Calculated properties

At the DFT (r2SCAN) level, MnFe6Ge6 [P6/mmm] (+1% uniaxial strain along [11-20]) shows a magnetic moment of 1.31 μB/atom.

According to DFT (r2SCAN), Sc2CoNiO6 [#14] has a magnetic moment of 0.10 μB/atom.

According to EV93, Co4Cu5Ni [P2/m] (-0.8% uniaxial strain along [100]) has a magnetic moment of 0.73 μB/atom.

At the DFT (PBEsol) level, TiAu2Al [P4/mmm] shows a magnetic moment of 0.23 μB/atom.

At the HSE12s level, Co3Ni3Pd2 [#47] shows a magnetic moment of 1.25 μB/atom.

At the hybrid DFT (HSE06) level, La2FeTe [#166] (in the La2GaTe lattice) shows a magnetic moment of 0.13 μB/atom.

According to DFT-LDA, MnIn12 [#204] (pressurized to 1 GPa) has a magnetic moment of 0.26 μB/atom.

At the DFT-LDA level, Ni3Fe [I4/mmm] (on the lattice of Ni3Sn) shows a magnetic moment of 1.16 μB/atom. Experiment gives unstrained Fe0.25Ni0.75 (Pm-3m) a saturation moment per atom of 1.22 μB (single crystal, 300 K, atomically ordered, volume magnetization).

At the DFT (PBEsol) level, DyFe3B2 [#191] (sheared by +6.75% between the [11-20] and [0001] axes) (remark: doubtful: a reported test of magnetic order or of stability may not show what is said of it) shows a magnetic moment of 1.21 μB/atom.

At the PBEsol+SOC level, CrTe2 (chromium ditelluride) [#58] (remark: not the ground state) shows a magnetic moment of 0.00 μB/atom. As measured, CrTe2 (P-3m1) has a saturation moment per atom of 0.5667 μB.

According to DFT (PBEsol), Mn2CoAl [#216] ((110)-plane biaxial strain: +1.5%, cell clamped out of plane) (remark: doubtful) has a magnetic moment of 0.50 μB/atom. Experimentally, unstrained Mn2CoAl (inverse Heusler, F-43m) has a saturation moment per atom of 0.5 μB.

According to hybrid DFT (HSE06), CoFeBi2O8 [Cmmm] (at 3 GPa) has a magnetic moment of 0.41 μB/atom.